- orthorhombic Sr5CaGeO8 in Immm: PBEsol mean electronic relative permittivity 3.726, long-wavelength refractive index (mean over directions) 1.930
- trigonal SrGaSb in P3m1: HSE06 calculated band gap 0.32 eV
- Cd2HgS2Se in P1: HSE06 calculated smallest direct gap 1.542 eV
- orthorhombic ordered In0.25Al0.75Sb in Pmm2, [100] axis strained uniaxially by -1.6%: PBEsol (remark: without LO-TO splitting) top optical phonon 329 cm-1
- Sr2Rh in Fm-3m: LDA (remark: doubtful: the average over energy may be far from the value at the Fermi level itself, and can even change the other way) density of states within about 0.2 eV of the Fermi level 0.896 states/eV per atom
- Mn5Pb in Cmmm: optB86b-vdW (remark: doubtful: it includes the strain energy of another functional's geometry) energy of formation 0.28 eV/atom
- tetragonal AgPdZn2 in P4/mmm: PBEsol density of states within about 0.2 eV of the Fermi level 0.328 states/eV per atom, elastic constant C11 210.6 GPa, elastic constant C12 71.87 GPa, elastic constant C13 140.2 GPa, elastic constant C33 137.7 GPa, elastic constant C44 80.02 GPa
- rhombohedral GeBi2STe3 in R3m: r2SCAN+rVV10 lowest optical phonon at the zone centre (negative if imaginary) 31.24 cm⁻¹
- cubic Dy4Ni4BiSb3 in P-43m: PBEsol calculated band gap 0.00 eV
- monoclinic GeTiO4 in Cc, in the GeSiO4 lattice: HLE16 mean electronic relative permittivity 3.010, long-wavelength refractive index (mean over directions) 1.735
- ScAu2Sn in P4/mmm: PET-OMat-S (machine-learned potential) energy of formation -0.54 eV/atom
- tetragonal Ni3In in I4/mmm: PET-OMat-S (machine-learned potential) elastic constant C44 80.39 GPa, Poisson's ratio (Hill average) 0.349, longitudinal speed of sound in a polycrystal 4.928 km/s, transverse speed of sound in a polycrystal 2.376 km/s, elastic Debye temperature 338.4 K; vs experimental value: Ni3In (P63/mmc): Debye temperature = 297 K (single crystal, calorimetric, low-temperature specific heat)
- orthorhombic Ni5Al3 in Cmmm, +2% (010) biaxial strain: r2SCAN longest distance from Ni to its first shell of neighbours 2.972 Å, strain normal to the (010) plane -2.213 %
- tetragonal TaVCu6Zn4 in I4/mmm, [110], [001] shear strain component = +3.6%: LDA density of states within about 0.4 eV of the Fermi level 0.499 states/eV per atom
- tetragonal LaY2In in P4/mmm: r2SCAN lowest optical phonon at the zone centre (negative if imaginary) 75.95 cm⁻¹
- Ba2PBr in R-3m, on the lattice of Ba2PCl: PET-OMat-S (machine-learned potential) lowest optical phonon at the zone centre (negative if imaginary) 72.69 cm⁻¹